Calculated properties

* tetragonal PbCu₂GeSe₄ in #82: DFT-PBE V/N 26 Å³/atom
* orthorhombic AlGa₃N₂Sb₂ in #25: DFT-PBEsol calculated band gap 0.0 eV
* triclinic ordered Si₂.₇₅Ge₀.₂₅N₄ in #1, uniaxial strain ε = +1% along [001]: GFN1-xTB (tight binding) calculated band gap 4.1 eV
* ScTeCl, 2D sheet, uniaxial ε = +1% along the shortest lattice translation: DFT-r2SCAN (remark: doubtful) lattice parameter b 6.165 angstrom
* 4H-Cu in P63/mmc: LAK V/N 12 Å³/atom; vs measured: Cu (Fm-3m): volume 11.81 Å³/atom (diffraction)
* hexagonal NiPtCo₆ in #187: DFT-r2SCAN electronic DOS in a window of about ±0.2 eV centered on the Fermi energy 0.557 states/eV per atom, near-EF spin polarization -51.94 %, largest local magnetic moment (spin contribution) 1.924 μB
* trigonal TiCSi₂O₈ in #143: DFT-PBE (remark: doubtful) me* 3.41 m0
* orthorhombic AlBN₂ in #59: rev-vdW-DF2 frequency of the lowest Γ-point optical mode (negative values denote imaginary frequencies) -330.8 1/cm
* tetragonal SnPbSr₂O₆ in #87: SevenNet-0 (machine-learned potential) (remark: without LO-TO splitting) highest-frequency Γ mode without LO–TO splitting 657 1/cm
* rhombohedral AlGa₂InAs₄ in #160, uniaxial strain ε = -3% along [0001]: HSEsol calculated minimum direct band gap 0.856 eV
* orthorhombic Ga₂InP₃ in #36, uniaxial [100] strain of +2%, laterally clamped: HSE06@PBE calculated band gap 1.7 eV
* monoclinic Se in #12, at 4.5 GPa: DFT-r2SCAN maximum first-shell Se–neighbour separation r_max 3.018 angstrom, volume change -6.722 %
* trigonal Mo₂Zr₃HfN₆ in #164: HSEsol calculated band gap 0.0 eV
* tetragonal ordered Si₀.₅Ge₀.₅O₂ in #119: DFT-PBE compression modulus 200 GPa
* ordered W₀.₅Mo₀.₅Se₂, 2D sheet: DFT-PBE calculated band gap 1.5 eV
* monoclinic K₄P₃Br₃ in #8, at 4.5 GPa: DFT-PBE (remark: doubtful) maximum first-shell K–neighbour separation r_max 3.738 angstrom